DFT results

Experimentally, LiGaO2 (Pna21) has a volume of 10.75 Å³/atom (diffraction).
Task: estimate the r2SCAN meta-GGA result for lithium gallate (LiGaO2) (space group Pna21).
Answer: volume 10.7 Å³ per atom

Q: What does r²SCAN+rVV10 give for Ir2Sb3O4 (space group P21/c) (without spin polarization)?
A: The density is 10.17 g/cm³, the cohesive energy is 4.76 eV/atom and the states at Fermi level is 0.128 per eV per atom.

Q: What does r2SCAN meta-GGA give for TiNbMn4SnSb (space group P4/mmm)?
A: The net magnetic moment is 1.33 μB per atom.

Task: estimate the r2SCAN meta-GGA result for Ga6AlAs7 (space group I-4m2).
Answer: net magnetic moment 0.00 μB per atom

Q: What does r²SCAN+DMFT at 600 K with a fixed double counting, paramagnetic give for V3Mn3C (space group Fd-3m) (double counting: fixed, bands: r2scan, kelvin: 600)?
A: The paramagnet's gap by DMFT is 0.0 eV, the paramagnet's largest lasting local moment along one axis by DMFT is 0.75 μB and the largest instantaneous local moment along one axis by DMFT is 2.18 μB.

Q: What does r2SCAN meta-GGA give for LaPt (space group Cmcm)?
A: The density is 10.96 g/cm³, the energy above competing phases is -78 meV/atom, the cohesive energy is 6.08 eV/atom and the states at Fermi level is 0.74 per eV per atom.

Q: What does r2SCAN meta-GGA give for WReN2 (space group P-3m1)?
A: The density is 15.99 g/cm³, the cohesive energy is 6.39 eV/atom and the states at Fermi level is 0.307 per eV per atom.

Q: What does DD-RSH-CAM with spin-orbit coupling give for LiSrP (space group P63/mmc)?
A: The calculated band gap is 2.27 eV.

Q: What does r2SCAN meta-GGA give for Hg3Cd4Te6I2 (space group P3m1)?
A: The net magnetic moment is 0.00 μB per atom.

Q: What does r2SCAN meta-GGA give for Fe4Ru7CuSn4 (space group P-43m)?
A: The largest atomic moment is 3.34 μB, the magnetisation is 0.86 T, the size of the spin polarisation at Fermi level is 20 % and the lead of parallel spins over the best other order is 174 meV per magnetic atom.

Q: What does r2SCAN meta-GGA give for a (1 2 -1)-oriented CuAl3Te5 surface (space group P1) (remark: may be polar)?
A: The surface energy is 0.42 J/m².

Task: estimate the r2SCAN meta-GGA result for the (100) surface of BiInO3 (space group Pna21).
Answer: surface energy 0.92 J/m²